First-principles data

Within HSE06@PBE, a freestanding sheet of magnesium tin bromide (Mg2SnBr6) (space group No. 12) (1 monolayer) is found to have an ionisation energy of 6.81 eV.
Mercury on the aluminum site (HgAl) (site 1 of 4) in intermetallic Ti2NbAl9 (space group No. 12) (1 in every 18 substituted) was studied in DFT-r2SCAN, where its electronic density of states near the Fermi level (within about 0.4 eV) equals 0.388 states/eV per atom.
A freestanding sheet of Al3InGa2TeSe5 was studied in DFT-HSE06 (remark: doubtful), where its ionisation energy equals 6.36 eV.
Within DFT-r2SCAN, cesium manganese sulfide (Cs2MnS2) (space group No. 72) is found to have a highest spin moment of any atom of 4.215 Bohr magnetons.
anatase titania (space group No. 141) was studied in DFT (LDA), where its VRH shear modulus G equals 50.26 GPa, its Hill Young's modulus E_H equals 138.7 GPa, its C11 equals 389.8 GPa, its C12 equals 174.4 GPa, its C13 equals 159.4 GPa and its C33 equals 171.2 GPa. When TiO2 (P42/mnm) is measured, the shear modulus is 111.6 GPa (Hill average of measured elastic constants). When TiO2 (rutile, P42/mnm) is measured, the Young's modulus is 283 GPa (ceramic).
Nitrogen on the oxygen site (NO) (site 2 of 2) in strontium titanium oxide (space group No. 123) (+1% equibiaxial strain parallel to (001), N doping level 16.7%) was studied in DFT-PBEsol, where its total magnetic moment per cell equals 0.977 Bohr magnetons and its highest spin moment of any atom equals 0.511 Bohr magnetons.
Within AM05, neutral hydrogen at an interstitial site (H_i) in Cs2LiSbCl6 (space group No. 123) (30 atoms/cell) is found to have a theoretical largest energy gap near the Fermi level of 1.319 eV and a theoretical energy of the lowest unoccupied state relative to the highest occupied state of 0.000 eV.
Within DFT-PBEsol, a (100) slab of ordered SrZr0.5Ti0.5O3 (space group No. 87) (film thickness 5.6 Å) is found to have an electron affinity χ of 1.80 eV.
ordered InSe0.5S0.5 (space group No. 164) was studied in SevenNet-0+D3(BJ) (machine-learned potential), where its volume per atom equals 28.0 Å^3/atom.
Within DFT-PBEsol, a neutral nitrogen-on-carbon antisite defect (NC) in Hf2Zr2CN3 (space group No. 187) (32 atoms/cell) is found to have an electronic density of states near the Fermi level (within about 0.4 eV) of 0.278 states/eV per atom.
A (110) slab of beryllium tin phosphide (BeSnP2) (space group No. 122) (film thickness 7.6 Å) was studied in DFT-PBE (remark: doubtful: it includes the strain energy of another functional's geometry), where its surface energy γ equals 0.94 J m⁻².
A neutral oxygen vacancy (VO) (next to 2 Ag and 2 Li) in lithium silver oxide (LiAgO) (space group No. 111) (24 atoms/cell) was studied in HSE06+D4, where its theoretical largest energy gap near the Fermi level equals 2.006 eV and its theoretical energy of the lowest unoccupied state relative to the highest occupied state equals 2.006 eV.
Within r²SCAN+D3(BJ)-ATM, Ga2BSbAs2 (space group No. 156) is found to have a volume per atom of 21.0 Å^3/atom.
Within DFT-PBE, a (100) slab of InGa2P2As (space group No. 44) (film thickness 4.0 Å) is found to have an average nearest-neighbour interatomic distance of 2.378 Å, a slab thickness between the outermost nuclei of 2.683 Å and a shortest nearest-neighbor distance of 2.312 Å.
Within DFT (LDA), a (100) slab of silver(I) sulfide (space group No. 96) (film thickness 4.5 Å) (remark: doubtful: it includes the strain energy of another functional's geometry) is found to have a surface energy γ of 0.54 J m⁻².
Within rev-vdW-DF2, ScGe2SbTe5 (space group No. 156) is found to have a unit-cell parameter a of 4.213 Å and a unit-cell parameter c of 17.07 Å.
Within DFT-PBE, a (100) slab of β-manganese(IV) oxide (space group No. 136) (film thickness 4.5 Å) (remark: not the ground state) is found to have a highest spin moment of any atom of 2.424 Bohr magnetons.
Within MACE-MPA-0 (machine-learned potential), ordered CsO3Br0.5Cl0.5 (space group No. 8) is found to have a VRH shear modulus G of 6.03 GPa and a Hill Young's modulus E_H of 15.45 GPa.
Within DFT-PBE, a neutral indium-on-arsenic antisite defect (InAs) in In2NAs (space group No. 160) (28 atoms/cell) is found to have an electronic density of states near the Fermi level (within about 0.4 eV) of 0.172 states/eV per atom.
Within r²SCAN+rVV10, a (010) slab of ordered Zr0.25Ti0.75O2 (space group No. 65) (film thickness 10.0 Å) is found to have an ionisation energy of 7.37 eV.
A neutral S vacancy in a sheet of MoS2 (36-atom cell) was studied in DFT-PBE, where its theoretical largest energy gap near the Fermi level equals 1.055 eV and its theoretical energy of the lowest unoccupied state relative to the highest occupied state equals 1.055 eV.
Within PET-MAD-S 1.6 (machine-learned potential), the (010) surface of AsSbSTe2 (space group C2/m) (6.1 Å film) is found to have a surface energy γ of 0.30 J m⁻².
Al substituting for Zn in ZnN2O6 (space group Pa-3) (1 in 4) was studied in DFT-PBEsol (remark: doubtful), where its substitution energy E_sub equals -1.59 eV.
intermetallic MoPt2 (space group No. 71) was studied in MEAM (force field), where its volume per atom equals 14.9 Å^3/atom. In experiments on MoPt2 (Immm), the volume is 14.77 Å³/atom (diffraction).